Task: estimate the PBE+D3(BJ) result for Janus SnSSe in P3m1 (at 1 GPa).
Answer: calculated band gap 0.62 eV
As measured, SnSSe (alloy, P-3m1) has a band gap of 1.59 eV (nanostructure, diffuse reflectance).

Q: What does DFT (PBE) give for VO2 in P21/c?
A: The net magnetic moment is 0.33 μB/atom.

Task: estimate the rev-vdW-DF2 result for NaAg4Sb2 in R-3m.
Answer: formation energy -0.04 eV/atom

Q: What does vdW-DF-C09 give for Nb3MoS8 in Pmm2 (remark: doubtful)?
A: The density of states within about 0.4 eV of the Fermi level is 0.580 states/eV per atom.

Q: What does DFT (PBE) give for Ag3 Pd3 Sn2 in #25 ([010], [100] shear strain component = +2.25%)?
A: The density of states within about 0.2 eV of the Fermi level is 0.404 states/eV per atom, the energy relative to the unstrained cell is 0.657 meV/atom and the shear stress is 0.555 GPa.

Q: What does PET-OMat-S (machine-learned potential) give for Ag1 Al2 Co1 in #123 (biaxially strained by -3% in the (001) plane)?
A: The energy relative to the unstrained cell is 10.93 meV/atom and the mean in-plane stress, positive in tension is -3.675 GPa.

Q: What does DFT (r2SCAN) give for Ag1 Ba5 O15 V4 in #166?
A: The net magnetic moment is 0.04 μB/atom.

Q: What does DFT (PBE) give for SnGe in F-43m?
A: The volume is 29.9 Å³/atom.

Q: What does rev-vdW-DF2 give for PtMoTe4 in P-6m2 (-1% biaxial strain in the (0001) plane)?
A: The lattice constant a is 3.612 Å, the lattice constant c is 13.43 Å, the density is 8.772 g/cm³, the mean distance to the nearest neighbour is 2.733 Å, the shortest distance from Pt to its first shell of neighbours is 2.719 Å and the longest distance from Pt to its first shell of neighbours is 2.719 Å.

Task: estimate the PET-OMAD-S (machine-learned potential) result for α-niobium subcarbide in #62 (biaxially strained by +0.75% in the (001) plane).
Answer: energy relative to the unstrained cell 1.776 meV/atom and mean in-plane stress, positive in tension 2.749 GPa

Q: What does SevenNet-l3i5 (machine-learned potential) give for InGaAlAs3 in Cm (-0.5% uniaxial strain along [001])?
A: The energy relative to the unstrained cell is 0.104 meV/atom and the uniaxial stress, positive in tension is -0.264 GPa.

Task: estimate the DFT (PBE) result for In3 O6 Sc1 in #146 (biaxially strained by +0.8% in the (0001) plane).
Answer: calculated smallest direct gap 2.110 eV

Q: What does DFT (PBEsol) give for barium manganese arsenide in #139 (remark: not the ground state)?
A: The net magnetic moment is 0.70 μB/atom.

Task: estimate the hybrid DFT (HSE06) result for rhombohedral barium titanium oxide in #160.
Answer: calculated band gap 4.01 eV
Measurements on BaTiO3 (tetragonal perovskite) find a band gap of 3.2 eV (approximate value).

Q: What does DFT (PBE) give for ordered Si0.5Ge0.5 in #156?
A: The lowest optical phonon at the zone centre (negative if imaginary) is 55.55 cm⁻¹.

Task: estimate the DFT (PBEsol) result for Sn1 Te4 W1 in #187.
Answer: density of states within about 0.2 eV of the Fermi level 0.381 states/eV per atom